DFT results

DFT-PBEsol run on Al2 B3 N6 Sc1 (P31m) finished: density ρ = 3.395 g/cc, mean nearest-neighbour distance = 1.653 angstrom, lattice constant a = 5.074 angstrom, lattice constant c = 4.725 angstrom, mean distance between the boron site and the 4 closest atoms = 1.701 angstrom
HSEsol run on Ga3P2Sb (I-4m2) finished: calculated energy gap = 1.25 eV; vs measured: Ga3P2Sb (alloy, F-43m): band gap 1.7 eV (film, spectroscopic ellipsometry)
DFT-PBEsol run on Ni2 S1 Se1 (R-3m) finished: bulk modulus K = 145 GPa
vdW-DF2 run on Mo4 S5 Se3 (Cm), -1.2% biaxial strain in the (100) plane finished: mh* (harmonic average over directions) = 1.035 m0, strain energy per atom = 3.946 meV atom⁻¹, direction-averaged in-plane stress σip (positive for tension) = -2.437 GPa
PET-OMat-S (machine-learned potential) run on Co1 Ni2 Pt1 (C2/m) finished: volume per atom = 12.2 A^3/atom
DFT-PBEsol run on La1 Pt2 Sn1 (P4/mmm) finished: formation energy from the elements = -0.71 eV/atom
GFN1-xTB (tight binding) run on Al1 As6 Ga5 (Cm) finished: bulk modulus K = 54 GPa
DFT-r2SCAN run on Al1 O6 Sr2 Ta1 (P4/mmm), +1.5% biaxial strain in the (001) plane finished: strain energy per atom = 6.434 meV atom⁻¹, direction-averaged in-plane stress σip (positive for tension) = 5.756 GPa
DFT-PBEsol run on Ca1 Hf1 Hg3 Pd7 (Pm) finished: volume per atom = 18.4 A^3/atom
DFT-PBEsol run on Cs2 F1 I1 (R-3m), at 1.5 GPa finished: calculated Eg^dir = 3.665 eV
DFT-PBE run on C5 Nb4 Ta1 (R-3m), on the lattice of TaNb4N5 finished: mean nearest-neighbour distance = 2.207 angstrom, mean distance between the carbon site and the 6 closest atoms = 2.211 angstrom
PET-OMat-S (machine-learned potential) run on Bi2 Ca1 Fe1 Mn1 (I-4m2) finished: formation energy from the elements = 0.04 eV/atom
SevenNet-l3i5+D3(BJ) (machine-learned potential) run on InGa2N3 (P63mc) finished: formation energy from the elements = -0.35 eV/atom
r²SCAN+rVV10 run on demicheleite-(I) (BiSI), -4.5% uniaxial strain along [100] finished: effective mass of electrons = 0.36 m0
DFT-PBE run on Ba4 Ga1 O8 Ta1 (C2/m), +1.2% uniaxial strain along [100] finished: lattice constant a = 14.23 angstrom, b lattice parameter = 4.081 angstrom, lattice constant c = 8.288 angstrom, density ρ = 6.713 g/cc, mean nearest-neighbour distance = 2.236 angstrom, shortest Ba nearest-neighbour distance = 2.762 angstrom
DFT-PBE run on beta-Si3N4 (P63/m), +1.5% biaxial strain in the (0001) plane finished: calculated energy gap = 4.30 eV; vs measured: unstrained Si3N4 (amorphous): band gap 5.0 eV (298 K)
PET-OMAD-S+D3(BJ) (machine-learned potential) run on wurtzite InP (P63mc) finished: volume per atom = 24.7 A^3/atom; vs measured: InP (F-43m): volume 25.41 Å³/atom (diffraction)
rSCAN run on Ga2 Se1 Te1 (P63mc) (remark: doubtful: it includes the strain energy of another functional's geometry) finished: formation energy from the elements = -0.54 eV/atom
DFT-PBE run on In3Ga4AlSb8 (Pm) finished: density ρ = 5.208 g/cc, mean nearest-neighbour distance = 2.721 angstrom, lattice constant a = 7.818 angstrom, b lattice parameter = 4.502 angstrom, lattice constant c = 14.94 angstrom, interaxial angle β in the conventional cell = 99.96 degrees
GFN1-xTB (tight binding) run on S7 Se1 Ti2 W2 (Cm) finished: density of states within about 0.4 eV of the Fermi energy = 0.632 states/eV per atom
AM05 run on Au1 Co1 In1 Zr2 (Cmmm) finished: volume per atom = 18.3 A^3/atom
DFT-PBEsol run on Lu2ScAlO6 (R-3), +0.75% shear strain between [1-100] and [0001] finished: mean nearest-neighbour distance = 1.979 angstrom, shortest O nearest-neighbour distance = 1.904 angstrom, largest O–ligand distance in the first coordination shell = 2.396 angstrom
PBE+D3(BJ) run on Ge1 N4 Pb1 Si1 (Pm) (remark: doubtful: it includes the strain energy of another functional's geometry) finished: formation energy from the elements = 0.07 eV/atom
PET-OMat-S (machine-learned potential) run on LaNi3Pb2 (P6/mmm) (remark: without LO-TO splitting) finished: highest-frequency Γ mode without LO–TO splitting = 212 1/cm